Calculated properties

compound, space group, system, functional, remark, result, lab value
InSbSe3, P3m1, -, N12-SX, -, calculated minimum direct energy gap 0.962 eV, InSbSe3 (Pnma): band gap 0.92 eV (optical measurement)
ordered Ge0.875Si0.125, P-4m2, +2% uniaxial strain parallel to [100], HSE03, -, calculated minimum direct energy gap 0.761 eV, -
Cl, Pbca, at a pressure of 2 GPa, DFT (LDA), -, calculated minimum direct energy gap 0.801 eV, -
Cd5MgSTe5, Pmm2, -, hybrid DFT (HSE06), -, calculated minimum direct energy gap 1.693 eV; 50th-percentile optical transition energy 5.469 eV, -
ordered Sc0.6Ga0.4N, I-4m2, -, DD-r²SCANH, -, calculated minimum direct energy gap 3.501 eV, -
In2Al5Sb6As, R3m, -1.5% equibiaxial strain in (0001), DFT (r2SCAN), -, calculated minimum direct energy gap 0.285 eV, -
C14H14F2N2OZn, P-1, -, rMS-RPBEl, -, calculated minimum direct energy gap 2.176 eV, -
CdPb4S4Se, R3m, +1.5% uniaxial strain parallel to [11-20], GW (G₀W₀@r²SCAN), -, calculated minimum direct energy gap 0.935 eV, -
GaNF, C2/m, -, r²SCAN+rVV10, -, calculated minimum direct energy gap 3.189 eV, -
Si4H8N2S2, C2/c, "-3% biaxial strain in (100), no Poisson relaxation", MS-PBEl, -, calculated minimum direct energy gap 4.043 eV, -
Ba2YNbO6, Fm-3m, +1% uniaxial strain along [111], GLLB-SC, -, calculated minimum direct energy gap 5.722 eV, "unstrained Ba2YNbO6 (Fm-3m): band gap 3.8 eV (powder, diffuse reflectance)"
MgIn2SiN4, I-42m, -, TASK, -, calculated minimum direct energy gap 2.428 eV, -
ZnIn2GeO6, R3, -0.8% uniaxial strain parallel to [0001], DFT (r2SCAN), -, calculated minimum direct energy gap 2.249 eV, -
GeSi12C, R3m, "+1.5% biaxial strain in (0001), no Poisson relaxation", GFN1-xTB (tight binding), doubtful: the gap is so narrow that the bands may be crossed or inverted, calculated minimum direct energy gap 0.270 eV, -
Bi2Ge2O7, Fd-3m, "+2.4% uniaxial strain along [001], other dimensions held", hybrid DFT (HSE06), -, calculated minimum direct energy gap 4.219 eV; harmonic average of the effective mass of holes over crystal directions 2.375 m_0; E(ε) − E(0) 6.299 meV/atom; uniaxial tensile stress (negative in compression) 7.477 GPa, -
TiGeO4, I-4m2, -, evGW0@r²SCAN, -, calculated minimum direct energy gap 5.138 eV, -
Ba6ZrO8, Fm-3m, +4.5% shear strain between [110] and [001], hybrid DFT (HSE06), -, calculated minimum direct energy gap 4.001 eV; E(ε) − E(0) 5.416 meV/atom; shear stress 1.881 GPa, -
C2H2Cl4, P21/c, at 0.5 GPa, MN12-SX, -, calculated minimum direct energy gap 6.734 eV, -
Pb6SSeTe4, Cm, -1% equibiaxial strain in (100), PBE0, -, calculated minimum direct energy gap 1.519 eV, -
Pb4SnS3Se2, I4/mmm, -1% uniaxial strain parallel to [110], hybrid DFT (HSE06), -, calculated minimum direct energy gap 0.446 eV; E(ε) − E(0) 1.214 meV/atom; uniaxial tensile stress (negative in compression) -1.394 GPa, -
AgS2TaO7, Cmcm, +1.6% equibiaxial strain in (100), r²SCAN0, -, calculated minimum direct energy gap 4.610 eV, -
C3H5As3O8, Cmc21, -, HISS, -, calculated minimum direct energy gap 4.081 eV, -
LaLuV2O8, I-4m2, -, DD-RSH-CAM, -, calculated minimum direct energy gap 5.955 eV, -
CO2, P6222, -, GW (G₀W₀@HSE06), -, calculated minimum direct energy gap 10.30 eV, -